Simulation summary

compound & space group & system & functional & remark & result & measured \\
\hline
Sb8Se6TeS5 & - & sheet & GGA-PBE & - & harmonic average of the effective mass of holes over crystal directions 0.589 m_e & - \\
In5GaAs6 & Pm & - & WC & doubtful: it includes the strain energy of another functional's geometry & formation energy -0.22 eV per atom & - \\
monoclinic ordered Sn0.25Ge0.125Si0.625 & Cm & neutral interstitial silicon, 32-atom cell, from the pure elements & PW91 & doubtful: it includes the strain energy of another functional's geometry & defect formation enthalpy ΔH_f 2.51 eV & - \\
Ni2AuAg & C2/m & (010) surface, 4.2 Å film & GGA-PBE & - & γ_surf 1.22 J/m² & - \\
orthorhombic AgCuAl2 intermetallic & Imm2 & (100) facet, 4.4 Å film & PET-MAD-S 1.6 (machine-learned potential) & - & γ_surf 1.28 J/m² & - \\
GaAlSb2 & R3m & - & LDA & - & mean atomic volume 28.3 Å³ per atom & - \\
monoclinic titanium tantalum oxide (TiTa3O8) & P2/m & - & PET-OMat-S (machine-learned potential) & - & elastic Debye temperature θ_D 508.3 K & - \\
In9Al2GaN12 & P31m & - & BLYP & - & mean atomic volume 15.3 Å³ per atom & - \\
VCr & Pm-3m & - & GGA-PBEsol & - & lattice parameter a 2.877 Å & - \\
CoVTe4 & P-6m2 & W substituting for V, 1 in 4 & rev-vdW-DF2 & - & substitution energy E_sub 0.92 eV & - \\
t-platinum dibismuthide & - & - & r²SCAN & - & density of states within about 0.4 eV of the Fermi energy 0.394 states/eV per atom & - \\
B2 MnPd & Pm-3m & - & GGA-PBEsol & not the ground state & lattice parameter a 3.072 Å; density 9.243 g/cm3; average nearest-neighbor distance 2.660 Å; min. internuclear distance 2.660 Å & a = 3.15 Å (diffraction) \\